TiPtSi2 [Pmmm, #47]
functional: PET-MAD-S 1.6 (machine-learned potential)
remark: doubtful
atomic volume: 14.0 Å³ per atom

Ga2AsSb [P3m1, #156]
functional: r²SCAN+D3(BJ)-ATM
G_Hill: 38.39 GPa
E_Hill: 95.54 GPa
C11: 118.0 GPa
C12: 38.19 GPa
C13: 29.54 GPa
C33: 130.1 GPa

Zr3TiZn8 [R3m], +0.75% uniaxial strain along [0001]
functional: r2SCAN
atomic volume: 16.1 Å³ per atom

WMo [I41/amd, #141]
functional: WC
remark: doubtful: it includes the strain energy of another functional's geometry
ΔE relative to the Cmmm configuration: -0.029 meV per atom

Mg3CdO4 [Pm-3m, #221], (110) biaxial strain, ε = +2%
functional: WC
computed smallest valence-to-conduction band gap at the same k-point: 2.552 eV

ZrSn3S6Te2 [Cm]
functional: PBE
shortest bond length from Zr to its first coordination sphere: 2.520 Å
d_max from Zr to its first coordination shell: 2.588 Å

InGaN2 [P3m1, #156]
functional: PBEsol+D3(BJ)
remark: without LO-TO splitting
highest Γ-point phonon frequency: 668 cm-1

δ-WN, (0001) biaxial strain, ε = +2.4%
functional: optB88-vdW
atomic volume: 10.6 Å³ per atom
measured: unstrained WN (P-6m2): volume 10.23 Å³/atom (diffraction)